Al5AsSbP3 (space group Pm) by DFT (PBEsol) -> Sb–neighbour distance averaged over the 4 closest atoms 2.589 Å, P–neighbour distance averaged over the 4 closest atoms 2.400 Å
wurtzite SnC (space group P63mc), (11-20) surface, 5.3 Å film, hydrogen-capped by DFT-LDA -> film thickness t between the outermost non-hydrogen atom centers 3.522 Å, closest contact distance among atoms other than hydrogen 2.147 Å
VTiHfN3 (space group #44), (010) facet, 8.7 Å film by PET-OMat-S (machine-learned potential) -> specific surface energy 1.12 J m⁻²
Ta2WS6 (space group Cm) by PBE+D3(BJ) -> average volume per atom 18.1 Å3/atom
TaN, (10-10) slab, about 8 Å thick, with Zr for the outermost Ta by DFT (PBE) -> workfunction 3.45 eV
Si7Ge (space group P-43m), Sn substituting for Ge, 1 in 4 by WC -> computed widest band gap in the vicinity of the Fermi level 0.261 eV, computed HOMO-LUMO energy gap ΔE_HL 0.261 eV
Co6NiPdSi8 (space group R3) by GFN1-xTB (tight binding) -> average volume per atom 12.0 Å3/atom
Al3InN4 (space group Cm), (010) surface, 6.4 Å film by vdW-DF-cx (remark: doubtful: it includes the strain energy of another functional's geometry) -> specific surface energy 2.23 J m⁻²
CaSrPCl (space group #123) by DFT (PBEsol) -> K_0 44 GPa
Sn3GeSi2N8 (space group #6), neutral Sn on the Si site (Sn_Si) (site 1 of 2), 28-atom cell, from the pure elements by DFT (PBE) (remark: doubtful) -> defect formation enthalpy ΔH_f 3.33 eV
Te (space group C2) by DFT (PBEsol) -> unit cell dimension a 7.434 Å, unit cell dimension b 4.295 Å, unit cell dimension c 5.956 Å, mass density 6.686 g/cc, mean nearest-neighbor separation 2.904 Å, Te–neighbour distance averaged over the 2 closest atoms 2.905 Å; vs experimental value: Te (hexagonal-rhombohedral, P3121): density = 6.25 g/cm³
VGaC2 (space group #156), (11-20) facet, 6.7 Å film by DFT (PBE) -> density of states within about 0.2 eV of the Fermi energy 0.480 states/eV per atom
ordered FeSe0.5Te0.5 (space group #59), (100) facet, 5.8 Å film by DFT (PBEsol) -> workfunction 4.65 eV
AlIn2P2Sb (space group #44), (100) facet, 10.5 Å film by DFT (PBEsol) -> specific surface energy 0.59 J m⁻²
Te2GeO6 (space group #14), (010) facet, 6.9 Å film by PBEsol+D3(BJ) -> computed smallest valence-to-conduction band gap at the same k-point 2.697 eV
α-LiFeO2-type InLiO2, Mg-on-Li substitution (Mg_Li), 25% Mg by PBE+D3 -> computed widest band gap in the vicinity of the Fermi level 1.395 eV, computed HOMO-LUMO energy gap ΔE_HL 0.000 eV; vs experimental value: InLiO2 (I41/amd): optical gap = 4.0 eV (from a Tauc plot, at an unstated temperature, by diffuse reflectance, on a powder)
In3P2As (space group Imm2), (100) surface, 6.3 Å film by DFT (PBE) -> VBM depth below vacuum 4.99 eV
AlScInYN4 (space group #8), (010) facet, 3.5 Å film by DFT (PBE) -> specific surface energy 1.05 J m⁻²
Al5Ni (space group #10), (001) facet, 12.9 Å film by r²SCAN+rVV10 (remark: doubtful: the cells may differ in a second way, such as a distortion that only some of them made, so their differences needn't come from the stated change) -> density of states within about 0.2 eV of the Fermi energy 0.443 states/eV per atom
WNb2CN2 (space group #156), Se-on-C substitution (Se_C), 1 in 4 by r2SCAN meta-GGA -> density of states within about 0.4 eV of the Fermi energy 0.179 states/eV per atom
ordered Si0.5Ge0.5 (space group #156), P-on-Si substitution (P_Si), 1 in 18 by PET-OMat-S (machine-learned potential) -> substitutional energy 0.10 eV
ordered RuP0.5Sb0.5 (space group #31), neutral P self-interstitial (P_i), 32-atom cell, from the pure elements by MACE-MPA-0 (machine-learned potential) -> defect formation enthalpy ΔH_f 1.51 eV
ordered Si2.5Ge1.5C (space group #119), (100) facet, 3.6 Å film by DFT-LDA -> electron affinity (EA) 4.56 eV
MoReS3Se (space group Pm), sheet, 1 layer by rev-vdW-DF2 (remark: doubtful: it includes the strain energy of another functional's geometry) -> heat of formation -0.56 eV per atom